* SrSm2O4 (Fd-3m): DFT-HSE06 (remark: 4f levels left out) calculated minimum direct energy gap 5.19 eV, calculated energy gap including spin-orbit interaction 5.06 eV
* Na2CuAs (Cmcm): DFT-HSE06 calculated minimum direct energy gap 1.38 eV
* Ca2LaAgF8 (I4/mmm): PBE0 calculated minimum direct energy gap 6.43 eV, mass density 4.46 g/cm^3, signed distance to the hull of all other phases (positive above) 18 meV per atom
* Ag2TeS3 (Cc): DFT-HSE06 calculated minimum direct energy gap 1.97 eV
* Na4CuO3 (Cc): DFT-HSE06 calculated minimum direct energy gap 2.82 eV, mass density 2.90 g/cm^3, signed distance to the hull of all other phases (positive above) 12 meV per atom
* pseudowollastonite-type barium metagermanate: DFT-HSE06 calculated minimum direct energy gap 5.47 eV
* MnTaNbO6 (P2_12_12): DFT-HSE06 calculated minimum direct energy gap 3.87 eV, mass density 6.64 g/cm^3, signed distance to the hull of all other phases (positive above) -1 meV per atom
* InGaSnO5 (P2/m): DFT-HSE06 calculated minimum direct energy gap 3.29 eV, mass density 6.22 g/cm^3, signed distance to the hull of all other phases (positive above) 9 meV per atom
* double perovskite Sr2AlSbO6: DFT-HSE06 calculated minimum direct energy gap 4.19 eV
* Ba2NiWO6 (Fm-3m): DFT-HSE06 calculated minimum direct energy gap 4.60 eV, calculated energy gap including spin-orbit interaction 4.42 eV; vs measured: band gap 3.2 eV (powder, UV-visible diffuse reflectance)
* LaAgOTe (P4/nmm): DFT-HSE06 calculated minimum direct energy gap 2.47 eV
* Ba3SrN2F2 (Cm): DFT-HSE06 calculated minimum direct energy gap 2.23 eV, calculated energy gap including spin-orbit interaction 2.20 eV, mass density 5.34 g/cm^3, signed distance to the hull of all other phases (positive above) 21 meV per atom